Calculated properties

crystal  space group  system  theory  remark  result  expt.
LaBi2Te2I5  Pm, monoclinic  -  HSE06+D3  -  net magnetic moment 0.0 μB per atom  -
Bi2Sn2Te5  P-3m1  -  DFT (r2SCAN)  -  formation energy -0.3 eV per atom  -
Cs3Be2I7 (cesium beryllium iodide)  P63, hexagonal  -  r2SCAN+rVV10  -  density 3.94 g/cm³; energy above competing phases 49 meV/atom; cohesive energy 2.91 eV/atom  -
V2O5 (vanadium pentoxide)  Cc, monoclinic  -  DFT (r2SCAN)  without LO-TO splitting  highest zone-center phonon frequency 1080 cm⁻¹  V2O5 (Pmmn): highest zone-centre phonon = 992 cm⁻¹ (Raman spectroscopy)
Th-Au compound ThAu2  P6/mmm, hexagonal  -  DFT-PBEsol  -  logarithmic mean energy of the phonons that couple 8.0 meV; product of λ and the phonons' mean square energy 31 meV²  -
LaAlTeO6  P312, trigonal  temperature: 300, grain: 20  Boltzmann equation in r2SCAN  -  mean lattice thermal conductivity at 300 K by the Boltzmann equation in r2SCAN 8.30 W/(m K); lattice thermal conductivity in its worst direction at 300 K by the Boltzmann equation in r2SCAN 7.25 W/(m K); ratio of the best direction's lattice thermal conductivity to the worst's at 300 K by the Boltzmann equation in r2SCAN 1.22; mean width of the phonons, as a share of their frequency, at 300 K by the Boltzmann equation in r2SCAN 1.1 %; share of the lattice thermal conductivity that is tunnelling between modes at 300 K by the Boltzmann equation in r2SCAN 2 %; lattice thermal conductivity in r2SCAN at 300 K in grains of 20 nm 3.6 W/(m K)  -
OsIrBeB2  P4/nmm  -  DFT (LDA)  -  depth of absorption at 30.4 nm by TDDFT 22.9 nm; depth of absorption at 58.4 nm by TDDFT 5.4 nm; reflectance at 30.4 nm by TDDFT 1.56 %; reflectance at 58.4 nm by TDDFT 37.3 %  -
CsCuSe (cesium copper selenide)  Cmcm, orthorhombic  -  hybrid DFT (HSE06)  -  volume 43 Å³ per atom  -
NaYCl4 (sodium yttrium chloride)  P-1, triclinic  -  r2SCAN+rVV10  -  volume 24 Å³ per atom  -
Li3MgPd2Ge2 (lithium magnesium palladium germanide)  R3m, rhombohedral  -  DFT (r2SCAN)  -  width of the clear window above the lowest plasmon 0.00 eV; width of the hyperbolic range of photon energy 0.00 eV; chroma C* 75; lightness L* 86; redness a* 1; yellowness b* 75  -
KCdP  P4/nmm  -  hybrid DFT (HSE06)  -  theoretical least direct gap 1.36 eV  -
CsNaThTe3 (cesium sodium thorium telluride)  Cmcm, orthorhombic  -  hybrid DFT (HSE06)  -  theoretical least direct gap 2.46 eV  -